First-principles data

Task: estimate the DFT (PBEsol) result for ZrAgCd$_2$ in P4/mmm.
Answer: bulk modulus 98 GPa

Task: estimate the DFT (PBEsol) result for Sr$_2$BiCl in R$\bar{3}$m.
Answer: formation energy -1.46 eV per atom

Task: estimate the HSE06 hybrid DFT result for MgCd$_2$ZnO$_4$ in Imma.
Answer: calculated band gap 1.93 eV

Task: estimate the r²SCAN+D3(BJ)-ATM result for YScCu$_2$Ga$_2$ in P$\bar{3}$m1.
Answer: formation energy -0.60 eV per atom

Q: What does SCAN+rVV10 give for MgPdO3 in P6322?
A: The hole mass (harmonic mean over directions) is 2.894 m_e.

Q: What does PET-OMAD-S (machine-learned potential) give for TiPdGe in P6$_3$/mmc?
A: The elastic constant C44 is 52.19 GPa, the Poisson's ratio (Hill average) is 0.333, the longitudinal speed of sound in a polycrystal is 5.356 km/s, the transverse speed of sound in a polycrystal is 2.683 km/s and the elastic Debye temperature is 364.3 K.

Q: What does r2SCAN meta-GGA give for Cd$_7$Se$_6$Te in R3m?
A: The volume is 29.7 Å³ per atom.

Q: What does DFT (PBEsol) give for ZnCdSn$_2$P$_2$As$_2$ in C2 (+3% uniaxial strain along [001])?
A: The lowest optical phonon at the zone centre (negative if imaginary) is 56.89 cm⁻¹.

Task: estimate the DD-r²SCANH result for SrBiBS$_4$ in C2/m (+2.4% biaxial strain in the (100) plane, other dimensions held).
Answer: calculated smallest direct gap 3.252 eV

Q: What does DFT-LDA give for AgInTe$_2$ in P$\bar{4}$m2?
A: The volume is 31.6 Å³ per atom.
In experiments on AgInTe2 (I-42d), the volume is 33.02 Å³/atom (diffraction).

Task: estimate the DFT (PBEsol) result for Y3Fe2In in P4/mmm.
Answer: lowest optical phonon at the zone centre (negative if imaginary) 58.33 cm⁻¹

Task: estimate the LDA+U result for Gd3GaO in Pm-3m (remark: not the ground state).
Answer: density of states within about 0.4 eV of the Fermi level 0.523 states/eV per atom, spin polarisation near the Fermi level 20.71 % and largest spin moment on one atom 6.971 μB

Task: estimate the r2SCAN meta-GGA result for MgYPt2Al2 in P-3m1.
Answer: density of states within about 0.2 eV of the Fermi level 0.450 states/eV per atom, Drude plasma energy (mean over directions) 5.836 eV, Drude plasma energy (in the basal plane) 5.959 eV, Drude plasma energy (along c) 5.582 eV, resistivity times mean free path, ρλ (mean over directions) 11.04 10⁻¹⁶ Ω m² and resistivity times mean free path, ρλ (in the basal plane) 10.80 10⁻¹⁶ Ω m²

Q: What does SOGGA give for Ba$_4$Sr$_2$ZrO$_8$ in I4/mmm?
A: The mean electronic relative permittivity is 3.924, the long-wavelength refractive index (mean over directions) is 1.981 and the birefringence (extraordinary less ordinary index) is 0.004.

Task: estimate the DFT (PBEsol) result for Ga$_3$Al$_2$P$_2$Sb$_3$ in R3m.
Answer: volume 25.1 Å³ per atom

Task: estimate the r2SCAN meta-GGA result for LiNbO$_2$ in R3m.
Answer: calculated band gap 1.88 eV

Task: estimate the r2SCAN meta-GGA result for WC-type HfS.
Answer: volume 17.1 Å³ per atom

Task: estimate the r2SCAN meta-GGA result for Sc$_3$FeO in Pm$\bar{3}$m.
Answer: density of states within about 0.4 eV of the Fermi level 0.830 states/eV per atom, spin polarisation near the Fermi level 11.27 %, highest zone-centre vibration of the computed cell 453.1 cm⁻¹ and largest spin moment on one atom 2.877 μB

Q: What does TASK give for MgIn$_2$PbCl$_6$ in R3 (remark: doubtful)?
A: The hole mass (harmonic mean over directions) is 5.791 m_e.

Q: What does DFT (PBEsol) give for NaLiMgS$_2$ in P3m1?
A: The static dielectric constant is 8.1.

Task: estimate the PET-OMAD-S (machine-learned potential) result for Cd$_3$SnSeTe$_3$ in P4/mmm.
Answer: volume 26.8 Å³ per atom

Q: What does DFT-LDA give for Sc$_2$Se in I4/mmm (on the lattice of Sc2Te)?
A: The density of states within about 0.2 eV of the Fermi level is 0.922 states/eV per atom.

Task: estimate the revTPSS result for CaPd$_2$Sb in R$\bar{3}$m (on the lattice of SrPd2Sb).
Answer: density of states within about 0.2 eV of the Fermi level 0.411 states/eV per atom and mean Fermi velocity 6.522 10⁵ m/s

Q: What does HSE06+D3 give for RuO$_4$ in C2/c (at 6 GPa)?
A: The volume is 12.6 Å³ per atom.